Calculated properties

Compound  Symmetry  Case  expt.  Method  Remark  Result
Br1 P1 Pb1 Sr1  R3m  fixed BaSrPBr cell  -  PET-OMat-S (machine-learned potential)  -  stiffness matrix element C44 4.94 GPa; Poisson's ratio (Voigt–Reuss–Hill average) 0.172; aggregate compressional wave velocity VP 1.987 km/s; isotropic aggregate VS 1.251 km/s; Debye temperature ΘD from the average sound velocity 124.9 K
In5AlSb3As3  P3m1  on the lattice of Ga5AlSb3As3  -  MACE-MPA-0 (machine-learned potential)  -  stiffness matrix element C44 12.50 GPa; Poisson's ratio (Voigt–Reuss–Hill average) 0.428; aggregate compressional wave velocity VP 4.370 km/s; isotropic aggregate VS 1.552 km/s; Debye temperature ΘD from the average sound velocity 175.5 K
In6GaP2Sb5  R3m  -  -  MACE-MPA-0 (machine-learned potential)  -  stiffness matrix element C44 15.66 GPa; Poisson's ratio (Voigt–Reuss–Hill average) 0.318; empirical-model Hv 2.815 GPa; aggregate compressional wave velocity VP 3.657 km/s; isotropic aggregate VS 1.889 km/s; Debye temperature ΘD from the average sound velocity 197.4 K
Ta3 Zr1  Fm-3m  fixed TiTa3 cell  -  AM05  -  stiffness matrix element C44 62.91 GPa; Poisson's ratio (Voigt–Reuss–Hill average) 0.378; aggregate compressional wave velocity VP 4.464 km/s; isotropic aggregate VS 1.975 km/s; Debye temperature ΘD from the average sound velocity 256.3 K
Bi1 Fe1 O6 Sr1 Ti1  R3  -  -  DFT-PBEsol  not the ground state  stiffness matrix element C44 45.34 GPa; max. atomic spin moment ms 3.812 μ_B; Poisson's ratio (Voigt–Reuss–Hill average) 0.308; aggregate compressional wave velocity VP 5.365 km/s; isotropic aggregate VS 2.827 km/s; Debye temperature ΘD from the average sound velocity 409.3 K
B6 Ru12 Y1  R-3m  -  -  MACE-MPA-0 (machine-learned potential)  -  stiffness matrix element C44 98.86 GPa; Poisson's ratio (Voigt–Reuss–Hill average) 0.342; aggregate compressional wave velocity VP 6.133 km/s; isotropic aggregate VS 3.007 km/s; Debye temperature ΘD from the average sound velocity 432.4 K
L12 Ni3Ge  Pm-3m  -  C44 = 103 GPa (single crystal)  DFT-r2SCAN  -  stiffness matrix element C44 117.7 GPa; Poisson's ratio (Voigt–Reuss–Hill average) 0.305; aggregate compressional wave velocity VP 6.057 km/s; isotropic aggregate VS 3.208 km/s; Debye temperature ΘD from the average sound velocity 479.3 K
Pt  R-3m  -  Pt (Fm-3m): Poisson's ratio = 0.39 (298 K, annealed), longitudinal speed of sound = 4.08 km/s (polycrystal), transverse speed of sound = 1.67 km/s (polycrystal, 293 K); Pt (fcc, Fm-3m): Debye temperature = 230 K  EAM (force field)  -  stiffness matrix element C44 44.32 GPa; Poisson's ratio (Voigt–Reuss–Hill average) 0.397; aggregate compressional wave velocity VP 4.032 km/s; isotropic aggregate VS 1.664 km/s; Debye temperature ΘD from the average sound velocity 226.3 K